PET-OMat-S (machine-learned potential) run on InBi₂FeO₆ (indium bismuth iron oxide) [R3, #146] finished: elastic tensor component C44 = 38.44 GPa, ν_VRH = 0.324, polycrystalline longitudinal sound velocity = 4.315 km/s, polycrystalline shear wave velocity = 2.201 km/s, elastic-constant Debye temperature T_D = 305.2 K
LDA run on NiSe (nickel selenide) [F4̄3m, #216], on the lattice of CuSe finished: elastic tensor component C44 = 24.55 GPa, max. atomic spin moment m_s = 0.000 μB, ν_VRH = 0.368, polycrystalline longitudinal sound velocity = 3.984 km/s, polycrystalline shear wave velocity = 1.820 km/s, elastic-constant Debye temperature T_D = 227.1 K
MEAM (force field) run on ω-Zr [P6/mmm] finished: elastic tensor component C44 = 11.91 GPa, ν_VRH = 0.370, polycrystalline longitudinal sound velocity = 4.443 km/s, polycrystalline shear wave velocity = 2.015 km/s, elastic-constant Debye temperature T_D = 236.6 K [measured: Poisson's ratio 0.311 (ultrasonic velocities), longitudinal speed of sound 4.996 km/s (polycrystal, ultrasonic interferometry at about 7-11 GPa), transverse speed of sound 2.616 km/s (polycrystal, ultrasonic interferometry at about 7-11 GPa), Debye temperature 306.1 K (polycrystal, from elastic constants, from ultrasonic speeds at about 7-11 GPa)]
SevenNet-0 (machine-learned potential) run on CaSnS₂ (calcium tin sulfide) [R3̄m, #166] finished: elastic tensor component C44 = 31.84 GPa
r2SCAN run on half-Heusler TiNiGe [F-43m] finished: elastic tensor component C44 = 104.0 GPa
PBEsol run on Ag₃NbS₄ (silver niobium sulfide) [P4̄3m, #215] finished: elastic tensor component C44 = 9.36 GPa, ν_VRH = 0.289, polycrystalline longitudinal sound velocity = 3.372 km/s, polycrystalline shear wave velocity = 1.837 km/s, elastic-constant Debye temperature T_D = 205.8 K
PET-OMat-S (machine-learned potential) run on Mn₂PtPd₅ intermetallic [P4/mmm, #123] finished: elastic tensor component C44 = 83.59 GPa, ν_VRH = 0.339, polycrystalline longitudinal sound velocity = 4.332 km/s, polycrystalline shear wave velocity = 2.138 km/s, elastic-constant Debye temperature T_D = 289.4 K
PET-OMAD-S (machine-learned potential) run on Sn₂PbSi (tin lead silicide) [R3m, #160] finished: elastic tensor component C44 = 14.59 GPa
PET-OMat-S (machine-learned potential) run on Zn₂SeTe [P3m1, #156] finished: elastic tensor component C44 = 18.88 GPa, ν_VRH = 0.291, polycrystalline longitudinal sound velocity = 3.817 km/s, polycrystalline shear wave velocity = 2.072 km/s, elastic-constant Debye temperature T_D = 230.6 K
MACE-MPA-0 (machine-learned potential) run on ScBiIn₂O₆ (scandium bismuth indium oxide) [P3̄m1, #164] finished: elastic tensor component C44 = 59.86 GPa, ν_VRH = 0.349, polycrystalline longitudinal sound velocity = 5.507 km/s, polycrystalline shear wave velocity = 2.652 km/s, elastic-constant Debye temperature T_D = 364.3 K
PBE run on wurtzite InAs [P63mc] finished: elastic tensor component C44 = 20.37 GPa, ν_VRH = 0.284, hardness (Vickers, empirical estimate) = 3.676 GPa, polycrystalline longitudinal sound velocity = 3.898 km/s, polycrystalline shear wave velocity = 2.140 km/s, elastic-constant Debye temperature T_D = 229.5 K [measured: InAs (F-43m): Poisson's ratio 0.3, longitudinal speed of sound 4.35 km/s, transverse speed of sound 2.35 km/s; InAs (sphalerite, F-43m): Debye temperature 249 K; InAs (zincblende, F-43m): Knoop hardness 374 kgf/mm² (300 K)]
PBE run on ScMg [Pm-3m], on the lattice of CeMg finished: elastic tensor component C44 = 33.65 GPa, ν_VRH = 0.182